Computed values

crystal & symmetry & system & theory & remark & result & experiment \\
\hline
cubic BaRa & No. 227 & - & r2SCAN & - & formation energy per atom 0.0 eV/atom & - \\
Rb3V3O6(BO3)2 & P31m & - & r2SCAN & - & formation energy per atom -2.5 eV/atom & - \\
tetragonal Hf$_2$SiAs$_3$ & No. 115 & - & PBEsol & - & electrical resistivity at 300 K 30 μΩ-cm & - \\
hexagonal Hf$_2$BCl$_2$ & No. 194 & - & r2SCAN+rVV10 & - & maximum directional plasma frequency ω$_p$,max 3.57 eV; difference between the maximum and minimum plasma frequencies 3.04 eV & - \\
ThNBr & P4/nmm & - & r2SCAN+D4 & - & V/N 21 Å³ per atom & - \\
monoclinic Hg$_2$CN$_2$Cl$_2$ & No. 14 & - & r2SCAN & - & density 5.96 g/cm^3; energy relative to competing phases 296 meV atom⁻¹; cohesive energy 3.07 eV/atom & - \\
Zr2TiIn & P4/mmm & - & PBEsol & - & ρ(300 K) for 8 nm × 8 nm wire 52.0 μΩ-cm & - \\
orthorhombic Ta$_3$Sr$_2$KO$_{10}$ & No. 38 & - & a calculation of effective masses (r2SCAN on HSE06's structure, without spin-orbit coupling) & or more & electron effective mass in the heaviest direction 50 m0; hole effective mass in the heaviest direction 50 m0 & - \\
trigonal Ba$_2$NF & No. 164 & - & r2SCAN+rVV10 & - & V/N 22 Å³ per atom & - \\
tetragonal InPd$_5$As & No. 123 & - & r2SCAN & - & V/N 16 Å³ per atom & - \\
tetragonal zinc tantalate & No. 136 & - & r2SCAN+D4 & - & V/N 11 Å³ per atom & ZnTa2O6 (Pbcn): volume = 11.32 Å³/atom (diffraction) \\
trigonal Ti$_2$Zr$_8$Sb$_7$ & No. 162 & - & r2SCAN & - & Fermi velocity 2.27 10⁵ m/s & - \\
2H-lead iodide & - & - & a thermal average over PBEsol's bands (fitted to HSE06's, with spin-orbit coupling) & - & valence-band conductivity effective mass based on HSE06 bands 0.652 m0 & - \\
MgNb2O4 & Imm2 & - & r2SCAN & - & formation energy per atom -2.7 eV/atom & - \\
SnGeCl2F2 & P21 & window: 120 400 & r2SCAN+rVV10 & - & Raman shift of the strongest line from 120 to 400 cm⁻¹ 245 cm^-1; dS/dΩ of the strongest Raman line within 120–400 cm⁻¹ 362.9 10⁻⁹ per cm and steradian; total Raman dS/dΩ (non-LO modes, 120–400 cm⁻¹) 979.8 10⁻⁹ per cm and steradian; contribution of the strongest Raman mode between 120 and 400 cm⁻¹ to the total peak area above 50 cm⁻¹ (without longitudinal optical modes) 24 %; highest Γ-point phonon frequency without LO–TO splitting 450 cm^-1 & - \\
SbOCl & C2/m & - & r2SCAN+D4 & - & magnetic moment 0.0 μB per atom & - \\
hexagonal NbSCl & No. 186 & temperature: 300 & Boltzmann equation in r2SCAN+rVV10 & - & BTE-calculated mean phonon thermal conductivity κ$_{ph}$ at 300 K using the r²SCAN functional 41.99 W/m·K & - \\
orthorhombic ruthenium arsenide & No. 62 & - & PBEsol & - & density 9.82 g/cm^3; electronic density of states at the Fermi level N(E$_F$) 0.74 per eV per atom & - \\
rhombohedral SnPb$_3$Te$_4$ & No. 166 & - & r2SCAN+rVV10 & - & density 7.72 g/cm^3; energy relative to competing phases 3 meV atom⁻¹; cohesive energy 3.28 eV/atom & - \\
rhombohedral Ca$_4$P$_2$HI & No. 166 & - & r2SCAN & - & density 2.83 g/cm^3; energy relative to competing phases 77 meV atom⁻¹; cohesive energy 3.64 eV/atom & - \\
monoclinic Hg$_2$As$_3$Br & No. 15 & - & HSE06 & - & calculated E$_g$^dir 1.81 eV; density 7.44 g/cm^3; energy relative to competing phases 3 meV atom⁻¹ & - \\
orthorhombic copper(II) sulfide & - & - & r2SCAN+rVV10 & - & lowest plasma energy ħω_p over all polarisations 1.40 eV; solar absorptance α$_s$ (flat surface) 60 %; plasmonic FOM (−Re ε/Im ε) at 633 nm 0.00; R(633 nm) 13 % & - \\
chalcopyrite copper gallium diselenide & - & - & HSE06 & - & V/N 22 Å³ per atom & volume = 21.76 Å³/atom (293 K, diffraction) \\
tetragonal GePoO$_4$ & No. 141 & - & r2SCAN+D4 & - & density 7.24 g/cm^3; energy relative to competing phases 42 meV atom⁻¹ & - \\